Within rigid-ion Morse (force field), MgZn3O4 (Cc) is found to have an atomic volume of 11.7 A^3/atom. ordered Ni2Ge0.5Si0.5 (P-6m2, No. 187) was studied in GGA-PBE, where its atomic volume equals 11.5 A^3/atom. Within GGA-PBE, SnGe3Si2N8 (Pm, No. 6) (biaxial ε∥ = +3.6%, (001) plane) is found to have an atomic volume of 13.1 A^3/atom. InS (P63mc, No. 186) was studied in PET-MAD-S 1.6 (machine-learned potential), where its atomic volume equals 26.6 A^3/atom. Measurements on InS (Pnnm) find a volume of 23.29 Å³/atom (diffraction). Ba2MnSO6 (Fm-3m, No. 225) was studied in PBE+U, where its atomic volume equals 12.6 A^3/atom. Within DFT-LDA, Cs2Zn2Sb2SeS5 (Cm) is found to have an atomic volume of 26.5 A^3/atom. ordered AlP0.875As0.125 (Pmm2, No. 25) was studied in GFN1-xTB (tight binding), where its atomic volume equals 21.4 A^3/atom. Within rigid-ion Morse (force field), TiSi2O6 (C2, No. 5) is found to have an atomic volume of 14.4 A^3/atom. Within MACE-MPA-0 (machine-learned potential), NaBiSn2O6 (R3) (at 4 GPa) is found to have an atomic volume of 13.0 A^3/atom. Within r²SCAN, TaW3Mo2N6 (P3m1, No. 156) (biaxial ε∥ = -1.6%, (0001) plane) is found to have an atomic volume of 10.1 A^3/atom. Within r²SCAN, SrH2 (Fm-3m, No. 225) is found to have an atomic volume of 16.8 A^3/atom. In experiments on SrH2 (Pnma), the volume is 14.93 Å³/atom (293 K, diffraction). Within r²SCAN, zinc-blende GaN (F-43m) is found to have an atomic volume of 11.4 A^3/atom. In experiments on GaN (P63mc), the volume is 11.52 Å³/atom (diffraction). Within MACE-MPA-0+D3(BJ) (machine-learned potential), LaScSi2O7 (C2, No. 5) is found to have an atomic volume of 12.8 A^3/atom. Within GGA-PBEsol, tetragonal SrSnO3 (biaxial ε∥ = +3%, (100) plane) is found to have an atomic volume of 13.7 A^3/atom. Experiment gives unstrained SrSnO3 (Pnma) a volume of 13.07 Å³/atom (diffraction). Cs2TaNbO6 (Pmm2) was studied in r²SCAN, where its atomic volume equals 18.1 A^3/atom. Within DFT-LDA, KSc3VP4 (P-43m, No. 215) (biaxial ε∥ = +2.4%, (001) plane) is found to have an atomic volume of 26.2 A^3/atom. Ag2PbGeS4 (Ama2, No. 40) was studied in MACE-MPA-0 (machine-learned potential), where its atomic volume equals 23.1 A^3/atom. Within MACE-MPA-0 (machine-learned potential), Cd5HgSe6 (P-3m1) (at 2 GPa) is found to have an atomic volume of 23.1 A^3/atom. WMo3S7Se (P3m1, No. 156) (biaxial ε∥ = +1%, (0001) plane) was studied in GFN1-xTB (tight binding) (remark: doubtful: it relaxed to a cell whose proportions differ from the given one's by over 8%), where its atomic volume equals 18.1 A^3/atom. ordered Si0.125Ge0.875 (Pmm2, No. 25) was studied in PET-MAD-S 1.6 (machine-learned potential), where its atomic volume equals 22.6 A^3/atom. Within PBE+U, In3Mn3V2O14 (P31m, No. 157) is found to have an atomic volume of 14.2 A^3/atom. Within SevenNet-0 (machine-learned potential), TiO2 (P3221) is found to have an atomic volume of 20.1 A^3/atom. Measurements on TiO2 (P42/mnm) find a volume of 10.41 Å³/atom (diffraction). Within r²SCAN, rock-salt AlAs (Fm-3m, No. 225) is found to have an atomic volume of 18.2 A^3/atom. Measurements on AlAs (F-43m) find a volume of 22.67 Å³/atom (diffraction). Within GFN1-xTB (tight binding), TaWMo2Se8 (Pmm2) (-2.4% biaxial strain in the (010) plane) is found to have an atomic volume of 18.3 A^3/atom. Within GGA-PBEsol, MgZrO3 (P4mm, No. 99) is found to have an atomic volume of 13.9 A^3/atom. ordered Ge0.5Si0.5O2 (P21, No. 4) (+1.5% axial strain in the [100] direction) was studied in MACE-MPA-0+D3(BJ) (machine-learned potential), where its atomic volume equals 15.8 A^3/atom. Fe5CoSe6 (P-3m1, No. 164) (+1.5% axial strain in the [11-20] direction) was studied in GGA-PBE, where its atomic volume equals 15.9 A^3/atom. Within DFT-LDA, Pb2GeSn (P3m1) (at 1 GPa) is found to have an atomic volume of 33.2 A^3/atom. rock-salt TiN (Fm-3m) was studied in WC, where its atomic volume equals 9.4 A^3/atom. In the lab, it shows a volume of 9.51 Å³/atom (diffraction). Within PET-OMat-S (machine-learned potential), Al4HfZrC5 (R3m) is found to have an atomic volume of 12.0 A^3/atom. ordered Mg0.5Zn0.5O (Cm, No. 8) (Cm ordering, 44% unlike pairs) was studied in MACE-MPA-0 (machine-learned potential), where its atomic volume equals 12.3 A^3/atom. Cd2Os2O7 (Fd-3m) (-2% uniaxial strain along [111]) was studied in r²SCAN, where its atomic volume equals 12.0 A^3/atom.